PBEsol predicts that indium(III) antimonide in Cmcm (-0.5% biaxial strain in the (010) plane) has a DOS within ~0.4 eV of E_F of 0.378 states/eV per atom, a strain energy per atom of 0.510 meV/atom and an average in-plane normal stress (+ tensile, − compressive) of -0.505 GPa.

SOGGA predicts that HfRh in Pmma has a DOS within ~0.4 eV of E_F of 0.819 states/eV per atom.

PBEsol gives FeZn₁₂ in Im3̄ a DOS within ~0.4 eV of E_F of 0.413 states/eV per atom, a degree of spin polarisation around E_F of -13.60 % and a largest local spin magnetic moment μ_spin of 1.637 Bohr magnetons.

PBEsol predicts that Co₆PtGe₄ in P3m1 (+3% biaxial strain in the (0001) plane) has a DOS within ~0.4 eV of E_F of 1.114 states/eV per atom, a degree of spin polarisation around E_F of -39.08 %, a largest local spin magnetic moment μ_spin of 1.420 Bohr magnetons, a strain energy per atom of 20.57 meV/atom and an average in-plane normal stress (+ tensile, − compressive) of 8.547 GPa.

vdW-DF gives MnNi₂As in P4/mmm (-2.4% biaxial strain in the (001) plane) a DOS within ~0.4 eV of E_F of 0.566 states/eV per atom and a largest local spin magnetic moment μ_spin of 2.852 Bohr magnetons.

PBEsol predicts that Fe₁₃Ni in Amm2 (-0.75% biaxial strain in the (100) plane) (remark: doubtful) has a DOS within ~0.4 eV of E_F of 1.194 states/eV per atom, a degree of spin polarisation around E_F of 5.35 %, a largest local spin magnetic moment μ_spin of 1.530 Bohr magnetons, a strain energy per atom of 2.275 meV/atom and an average in-plane normal stress (+ tensile, − compressive) of -5.033 GPa.

LDA predicts that lanthanum orthoferrite in R3̄c (spins parallel) has a DOS within ~0.4 eV of E_F of 0.553 states/eV per atom, a degree of spin polarisation around E_F of -62.29 % and a largest local spin magnetic moment μ_spin of 2.365 Bohr magnetons. Experiment gives LaFeO3 (Pnma) an ordered moment of 4.65 μB (for Fe, 43 K, neutron powder diffraction).

SCAN gives SnGe₁₂Pb₃ in Pm a DOS within ~0.4 eV of E_F of 0.103 states/eV per atom.

LDA predicts that UCo₂Si₂ in Fmmm has a DOS within ~0.4 eV of E_F of 1.778 states/eV per atom and a largest local spin magnetic moment μ_spin of 1.133 Bohr magnetons.

OFR2 predicts that FeAg3F7 in Cmmm has a DOS within ~0.4 eV of E_F of 0.460 states/eV per atom, a degree of spin polarisation around E_F of 42.65 % and a largest local spin magnetic moment μ_spin of 4.085 Bohr magnetons.

optB88-vdW gives TaReTe4 in Amm2 a DOS within ~0.4 eV of E_F of 0.693 states/eV per atom.

v2-sregTM predicts that TaW₄MoAs₆ in P3m1 (+1.6% uniaxial strain along [0001]) has a DOS within ~0.4 eV of E_F of 1.021 states/eV per atom.

LAK predicts that Ga2AlN2P in P63mc has a DOS within ~0.4 eV of E_F of 0.043 states/eV per atom.

LDA gives VZr5C6 in C2/m a DOS within ~0.4 eV of E_F of 0.289 states/eV per atom.

TASK predicts that CoAl₆Ge₂ in P6̄ has a DOS within ~0.4 eV of E_F of 0.248 states/eV per atom.

PBEsol gives V₂ZrPd₄Ge₂Si₂ in Immm a DOS within ~0.4 eV of E_F of 0.738 states/eV per atom, a degree of spin polarisation around E_F of 19.47 % and a largest local spin magnetic moment μ_spin of 1.192 Bohr magnetons.

r²SCAN gives Hf₇NbC₂N₂ in Pmm2 a DOS within ~0.4 eV of E_F of 0.420 states/eV per atom.

HSE06 gives Zr2Ti2W3N7 in R3m a DOS within ~0.4 eV of E_F of 0.377 states/eV per atom.

BEEF-vdW predicts that TaSn2PtS8 in P3m1 (on the lattice of TaSn2PtSe8) has a DOS within ~0.4 eV of E_F of 0.243 states/eV per atom.

SOGGA gives La₃V₂N₆ in I4/mmm a DOS within ~0.4 eV of E_F of 0.240 states/eV per atom.

LAK predicts that Ga3Al5N7As in P3m1 has a DOS within ~0.4 eV of E_F of 0.062 states/eV per atom.

BEEF-vdW predicts that Ni₄CoCu₃O₈ in R3̄m (on the lattice of Pd4CoCu3O8) has a DOS within ~0.4 eV of E_F of 1.024 states/eV per atom, a degree of spin polarisation around E_F of -16.56 % and a largest local spin magnetic moment μ_spin of 0.430 Bohr magnetons.

AM05 predicts that ZrCr₂AlC₂ in P6₃/mmc has a DOS within ~0.4 eV of E_F of 0.659 states/eV per atom, a degree of spin polarisation around E_F of 32.56 % and a largest local spin magnetic moment μ_spin of 1.510 Bohr magnetons.

LAK predicts that Ta₂TiWCo₈ in P4̄m2 (at 6 GPa) (remark: doubtful) has a DOS within ~0.4 eV of E_F of 0.883 states/eV per atom, a degree of spin polarisation around E_F of -3.99 % and a largest local spin magnetic moment μ_spin of 1.674 Bohr magnetons.